Calculated properties

1. monoclinic Cu2GeS3, spin polarisation off: DFT-HSE06 calculated least direct gap 1.06 eV, density 4.39 g/cm³; vs observed: Cu2GeS3 (Cc): band gap = 1.59 eV (exciton photoluminescence), density = 4.36 g/cm³
2. Cs2SnCl4 in Aea2: DFT-HSE06 calculated least direct gap 3.54 eV
3. MgLa2Si2Te2 in P-3m1: DFT-r2SCAN phonon-limited resistivity at 300 K along the best direction 27.28 μΩ cm, ratio of the highest to the lowest resistivity by direction 28.76, phonon-limited resistivity at 77 K by Ziman's formula in r2SCAN 4.78 μΩ cm, rise of the phonon-limited resistivity with temperature at 300 K in r2SCAN 0.39 % per K, Drude lifetime of the electrons at 300 K in r2SCAN 9.5 fs, plasma energy in r2SCAN 3.58 eV
4. lanthanum cobalt iodide (La2Co2I) in P63/mmc: r2SCAN+rVV10 volume 26 Å³/atom
5. TiAl3 intermetallic in I4/mmm: DFT-r2SCAN volume 16 Å³/atom
6. La2O2BrCl in P4mm: DFT-r2SCAN density 5.67 g/cm³, energy above competing phases 5 meV/atom, cohesive energy 6.09 eV/atom
7. potassium sodium titanium oxide (KNaTiO3) in I4mm: DFT-HSE06 calculated least direct gap 4.37 eV
8. Ga4Si3O8 in P-1: DFT-r2SCAN density 2.87 g/cm³, energy above competing phases 215 meV/atom, cohesive energy 5.27 eV/atom
9. radium lanthanum tantalum oxide (Ra2LaTaO6) in I4/m: G0W0 from r2SCAN least direct gap by G0W0 from r2SCAN 5.38 eV, excess of the least direct gap over the band gap by G0W0 from r2SCAN 0.07 eV
10. ordered Cs0.5Li0.5N3 in P21/m: r2SCAN+rVV10 energy of formation -0.2 eV/atom
11. L12 Ir3Nb: DFT-r2SCAN calculated band gap 0.0 eV
12. barium calcium niobium oxide (Ba2CaNb3O9) in P-3m1: DFT-r2SCAN volume 13 Å³/atom